DFT results

[HSE] Bi4Ni (100) surface (space group No. 125), 6.5 Å slab: theoretical band gap = 0.00 eV
[HSE] Ca2O8V3 (space group No. 12): theoretical band gap = 2.47 eV
[HSE] Ba2SnTe3 (space group P-3m1), (11-20) surface, 7.1 Å film: theoretical band gap = 1.02 eV
[r²SCAN] Ni3PtRh4 (space group No. 25): theoretical band gap = 0.00 eV
[GGA-PBEsol] NaNpCO5 (space group Pmn21), (100) surface, 12.2 Å film (remark: doubtful): theoretical band gap = 0.00 eV
[HSE] MgRuCoGe (space group F-43m): theoretical band gap = 0.00 eV
[HSE12s] SrCaSb (space group I4/mmm): theoretical band gap = 0.53 eV
[LDA] Ga2In4P5Sb (space group No. 5) (remark: doubtful: the gap is so narrow that the bands may be crossed or inverted): theoretical band gap = 0.12 eV
[GW (G₀W₀@r²SCAN)] SrSn2Se3 (space group P-3m1), (10-10) surface, 11.1 Å film: theoretical band gap = 1.39 eV
[HSE] HgSiTe4Tl2 (001) surface (space group No. 121), 7.0 Å slab: theoretical band gap = 0.00 eV
[r²SCAN+rVV10] GaMgNi (space group No. 189): theoretical band gap = 0.00 eV
[HSE] AsO8PScV (space group No. 8): theoretical band gap = 3.37 eV
[LDA] ordered In0.5Al0.5Se (space group No. 2): theoretical band gap = 0.52 eV
[r²SCAN] AgAu2Mg3Pt2 (space group No. 166): theoretical band gap = 0.00 eV
[HSE] AgAl3Ta2 (10-10) surface (space group No. 194), 4.5 Å slab: theoretical band gap = 0.00 eV
[HSE] NSZr4 (110) surface (space group No. 109), 8.4 Å slab: theoretical band gap = 0.00 eV
[AM05] MnAl (space group I41/amd), (101) surface, 9.9 Å film: theoretical band gap = 0.00 eV
[HSE] GeY2Zn (space group No. 12): theoretical band gap = 0.00 eV
[HISS+SOC] Cd3Mg2STe4 (space group No. 8): theoretical band gap = 2.16 eV
[optB88-vdW] Al2In3N3P2 (010) surface (space group No. 8), 5.4 Å slab: theoretical band gap = 0.51 eV
[HSE] Ni2Au3CuSn6 (space group P-31m), (11-20) surface, 10.7 Å film: theoretical band gap = 0.00 eV
[HSE] K2NiO2, (110)-oriented film, thickness of about 11 Å, with substitution of the outermost Ni by Co: theoretical band gap = 3.43 eV
[LAK] half-Heusler NiSbSc (110) surface (space group No. 216), 12.8 Å slab: theoretical band gap = 0.21 eV; vs observed: bulk NiSbSc (F-43m): band gap 0.38 eV (Arrhenius fit of resistivity)
[HSE] BaLaAu4 (space group I-4m2): theoretical band gap = 0.00 eV
[HISS] VPO5 (space group P4/nmm): theoretical band gap = 3.87 eV
[HSE] CdHg11S12 (space group Pm): theoretical band gap = 0.57 eV
[rev-vdW-DF2] Al4In4S5Se3 (space group No. 6): theoretical band gap = 1.06 eV
[HSE] Mg3ZnIn (space group C2/m): theoretical band gap = 0.00 eV
[HSE] ordered Ge0.4Si0.6 (100) surface (space group No. 15), 8.7 Å layer with hydrogen surface passivation: theoretical band gap = 2.23 eV
[GGA-PBEsol] MoN4Sc3 (010) surface (space group No. 13), 12.4 Å slab: theoretical band gap = 0.00 eV
[GGA-PBEsol] Pb3Yb, (111)-oriented film, thickness of about 8 Å, with substitution of the outermost Pb by In: theoretical band gap = 0.00 eV
[GGA-PBEsol] Ga2Mg6Mn (10-10) surface (space group No. 189), 13.9 Å slab (remark: not the ground state): theoretical band gap = 0.00 eV